| Formula | Symmetry | Case | Theory | Remark | VBM depth below vacuum [eV] | observed |
|---|---|---|---|---|---|---|
| CdPb₃S₄ | R3̄m, #166 | (112̄0) facet, 4.2-Å-thick slab | DFT-PBE | - | 5.0 | - |
| GaInS₃ | R3c, #161 | (112̄0) facet, 9.7-Å-thick slab | PW91 | - | 6.3 | - |
| low quartz (silicon dioxide) | - | (0001) facet, 9.1-Å-thick slab | HSE06@PBE | - | 9.7 | SiO2 (amorphous): ionisation energy 9.4 eV |
| zirconium dioxide | Pca2₁, #29 | (100) facet, 8.0-Å-thick slab | RPBE | doubtful: the cells may differ in a second way, such as a distortion that only some of them made, so their differences needn't come from the stated change | 6.8 | - |
| zinc blende Si₀.₅Ge₀.₅ | F4̄3m, #216 | (110) facet, 9.9 Å layer with hydrogen surface passivation | DFT-PBEsol | - | 4.4 | - |
| In₅P₂AsSb₂ | R3m, #160 | (112̄0) facet, 8.7-Å-thick slab | r²SCAN+rVV10 | - | 5.1 | - |
| rhombohedral bismuth iodide | - | 2D sheet, 1-layer-thick film | r²SCAN+rVV10 | - | 6.7 | BiI3 (R-3): ionisation energy 6 eV (film, ultraviolet photoelectron spectroscopy) |
| wurtzite aluminum nitride | P6₃mc, #186 | (101̄0) facet, 10.8-Å-thick slab | HSE06@PBE | - | 6.5 | AlN (P63mc): ionisation energy 9.5 eV (air-exposed epitaxial film, unchanged after sputter and anneal, synchrotron ARUPS) |
| 2H-tungsten telluride | - | 2D sheet, 2L | MS2 | - | 4.8 | - |
| In2PSb | R3m | (11-20) surface, 6.6 Å film | PBE+D3(BJ) | - | 4.8 | - |
| greenockite (cadmium sulphide) | - | (101̄0) facet, 14.5-Å-thick slab | DFT-PBE | - | 6.0 | CdS (P63mc): ionisation energy 7.21 eV |
| ordered Mg₀.₅Zn₀.₅O | P3m1, #156 | (112̄0) facet, 4.9-Å-thick slab | DFT-PBEsol | - | 5.7 | - |